Calculated properties

Task: estimate the r²SCAN result for CaYIrRh3 (R3m).
Answer: mean density of states in a window of roughly ±0.2 eV centred on EF 0.790 states/eV per atom

Q: What does OFR2 give for NaYS2 (I41/amd)?
A: The volume per atom is 21.5 Å³/atom.
Experimentally, NaYS2 (R-3m) has a volume of 22.49 Å³/atom (302 K, diffraction).

Q: What does HSE06+D3(BJ) give for HfSn2SSe5 (P3m1)?
A: The computed minimum vertical band gap is 1.647 eV and the harmonic average of the effective mass of holes over crystal directions is 0.494 m₀.

Task: estimate the MACE-MPA-0 (machine-learned potential) result for Nb2Ni (Fmmm).
Answer: highest Γ-point phonon frequency of the simulation cell 209.5 cm^-1

Q: What does r²SCAN give for orthorhombic LaTaO4 (-3.6% biaxial strain in the (010) plane)?
A: The longest center-to-vertex distance in the O coordination polyhedron is 2.086 Å and the ε⊥ (normal to the (010) plane) is 4.179 %.

Task: estimate the TPSS result for RbKAu2C4 (P-4m2).
Answer: harmonic average of the effective mass of holes over crystal directions 0.763 m₀ and E_mix (ref. KAuC2 and RbAuC2, both P42/mmc) -0.747 meV/atom

Task: estimate the mBEEF result for Ti2Ta2Ru (I4/mmm).
Answer: ΔEf -0.30 eV per atom

Task: estimate the HSE result for MgZnSSe (R3m).
Answer: computed VBM–CBM gap 3.05 eV

Task: estimate the HSE result for Li2LaBiTe4 (P2/m).
Answer: volume per atom 30.5 Å³/atom

Task: estimate the r²SCAN result for K2CaIBr3 (Cm) (+2% uniaxial strain along [010]).
Answer: strain energy per atom 1.302 meV/atom and uniaxial stress σ (positive in tension) 0.592 GPa

Q: What does PBEsol+DMFT give for MgPd5 (Cmmm) (at 4.5 GPa)?
A: The largest long-lived d-shell local moment in the paramagnetic state is 0.062 μB, the highest instantaneous on-site magnetic moment of the d electrons is 0.632 μB and the mass enhancement m*/m is 1.101.

Task: estimate the r2SCAN+rVV10 result for Sb4GaNAs4 (I-4).
Answer: mean density of states in a window of roughly ±0.2 eV centred on EF 0.100 states/eV per atom

Q: What does SCAN give for Ca2Pd (I4/mmm)?
A: The ΔEf is -0.53 eV per atom.

Q: What does PBEsol+DMFT give for SrRuP (P4/nmm)?
A: The largest long-lived d-shell local moment in the paramagnetic state is 0.060 μB, the highest instantaneous on-site magnetic moment of the d electrons is 1.420 μB and the mass enhancement m*/m is 1.055.

Task: estimate the r²SCAN result for NbNiGe (P4/nmm) (on the lattice of ZrNiGe).
Answer: room-temperature resistivity 69.6 μΩ cm

Task: estimate the MACE-MPA-0 (machine-learned potential) result for MgLa2Y (P4mm) (+1.6% biaxial strain in the (001) plane).
Answer: lowest zone-centre optic mode frequency (negative when imaginary) 59.60 cm^-1